Simulation summary

ordered PbSnS1.5Te0.5 in Cm; r2SCAN meta-GGA; median photon energy of the optical transitions: 2.679 eV
MgCu2O3 in Cmmm; HSE06 hybrid DFT (remark: doubtful: it includes the strain energy of another functional's geometry); ΔEf: -1.0 eV per atom
yttrium bismuth oxide (YBiO3) in P-3m1; MACE-MPA-0 (machine-learned potential); volume: 15 Å^3/atom
ordered ScP0.8Sb0.2 in R-3m; DFT (PBEsol); ΔEf: -1.4 eV per atom
ordered Mn3Si0.5Ge0.5C in I-42m, +3% biaxial (001) strain at constant perpendicular cell length; HSE06 hybrid DFT (remark: doubtful: it relaxed to a cell whose proportions differ from the given one's by over 8%); total magnetic moment per atom: 2.4 μB per atom
W-Cu compound WCu7 in Fm-3m, with the lattice vectors of WCo7; r2SCAN meta-GGA; N(E) within ~0.2 eV of EF: 0.646 states/eV per atom; spin polarization ratio near the Fermi energy: -35.91 %; highest spin magnetic moment among all atomic sites: 0.826 μB
MoAl5 in P6322; PET-MAD-S 1.6 (machine-learned potential); volume: 15 Å^3/atom [observed: volume 15.43 Å³/atom (diffraction)]
Rb3Cs3Cd6AsP5 in P31m, under uniaxial strain of -2.25% in the [1-100] direction; r2SCAN meta-GGA; strain energy Es: 3.997 meV per atom; tension-positive uniaxial stress: -1.715 GPa
manganese zinc gallium oxide (MnZnGa4O8) in F-43m; PBEsol+DMFT; maximum PM-phase persistent d-shell moment: 4.832 μB; largest instantaneous d-electron local moment: 4.849 μB
ordered MoSSe0.5Te0.5 in P3m1, -3% (0001) biaxial strain; rev-vdW-DF2; volume: 19 Å^3/atom
Mg4Pb in P-3m1; MACE-MPA-0 (machine-learned potential); ΔEf: 0.0 eV per atom
Pd-Sn compound PdSn4 in Ccce, +3% strain along the [100] axis, no transverse cell relaxation; LAK (remark: doubtful); N(E) within ~0.2 eV of EF: 0.373 states/eV per atom
ordered In0.5Al1.5O3 in C2/m; r2SCAN meta-GGA; volume: 11 Å^3/atom
Mo-Ir-Zn compound Mo2Ir3Zn in P4/mmm; vdW-DF-cx; N(E) within ~0.2 eV of EF: 0.547 states/eV per atom
TaV2Rh3Ni6 in C2/m, +3% biaxial strain in the (100) plane; r2SCAN meta-GGA; N(E) within ~0.4 eV of EF: 0.919 states/eV per atom; average in-plane normal stress (+ tensile, − compressive): 12.54 GPa
Sn3SSeTe in C2/m, ordered, space group C2, 57% unlike pairs; r2SCAN+rVV10; calculated bandgap energy: 0.0 eV
tin cobalt nitride (Sn2CoN2) in I4/mmm; DFT (PBEsol) (remark: doubtful); total magnetic moment per atom: 0.3 μB per atom
RbMg4PAs2 in P4/mmm; DD-r2SCANH; calculated minimum direct band gap: 2.233 eV
Ba5Se4Te in I4/m; revPBE0; calculated minimum direct band gap: 3.544 eV
AsNi2GaO6 in R3; DFT (PBEsol); elastic stiffness coefficient c33: 290.5 GPa; elastic stiffness coefficient c44: 78.28 GPa; highest spin magnetic moment among all atomic sites: 1.438 μB; Hill-averaged Poisson ratio: 0.316; polycrystalline longitudinal elastic wave velocity vl: 7.103 km/s; transverse sound velocity vt of the polycrystalline aggregate: 3.684 km/s
Rb2Cd2AsBi in P4mm; TPSSh; calculated minimum direct band gap: 0.404 eV
Cr-Al compound CrAl in Fd-3m, +1.5% (110) biaxial strain; r2SCAN meta-GGA; highest spin magnetic moment among all atomic sites: 2.954 μB; local orbital moment on the most magnetic species: -0.013 μB; strain energy Es: 4.966 meV per atom; average in-plane normal stress (+ tensile, − compressive): 3.719 GPa
gamma-tellurium dioxide, under uniaxial strain of -1% in the [001] direction; rVV10 (remark: doubtful: it relaxed to a cell whose proportions differ from the given one's by over 8%); directionally averaged hole effective mass (harmonic mean): 2.335 m_0; strain energy Es: 0.177 meV per atom; tension-positive uniaxial stress: -0.386 GPa
AgGaSe2O8 in C2/m; MACE-MPA-0 (machine-learned potential); volume: 15 Å^3/atom